Calculated properties

monoclinic C₂H₈CdI₂N₄S₂ (P2₁/c)
functional: SevenNet-l3i5+D3(BJ) (machine-learned potential)
cell volume per atom: 15.2 Å³ per atom
expt.: volume = 15.94 Å³/atom (293 K, diffraction)

cubic Au₂Se (Pn3̄m)
functional: r2SCAN
cell volume per atom: 28.6 Å³ per atom

orthorhombic Na₂InGaSe₄ (Amm2)
functional: LAK
cell volume per atom: 29.1 Å³ per atom

orthorhombic In₄AlP₃Sb₂ (Imm2)
functional: PBEsol
cell volume per atom: 27.7 Å³ per atom

orthorhombic DyTi₂InGa₃ (Fmm2)
functional: PBEsol
cell volume per atom: 18.2 Å³ per atom

monoclinic SnReS₄ (C2/m), at 4 GPa
functional: rVV10
cell volume per atom: 19.5 Å³ per atom

Mg2GeTe4 (I-42m)
functional: WC
cell volume per atom: 33.6 Å³ per atom

tetragonal SrCuSF (P4/nmm)
functional: BLYP+D3(BJ)
cell volume per atom: 16.8 Å³ per atom
expt.: volume = 16.94 Å³/atom (diffraction)

Cu2GeSe3 (Fdd2), at 2 GPa
functional: PET-OMat-S (machine-learned potential)
cell volume per atom: 21.6 Å³ per atom
expt.: Cu2GeSe3 (Cc) at ambient pressure: volume = 21.48 Å³/atom (293 K, diffraction)

Rb3N (Pm-3m)
functional: LDA
cell volume per atom: 45.9 Å³ per atom

C6H12N2S4 (P-1), at 4 GPa
functional: MACE-MPA-0+D3(BJ) (machine-learned potential)
cell volume per atom: 9.3 Å³ per atom

cubic GaSb (gallium antimonide) (Pa3̄)
functional: optPBE-vdW
cell volume per atom: 28.0 Å³ per atom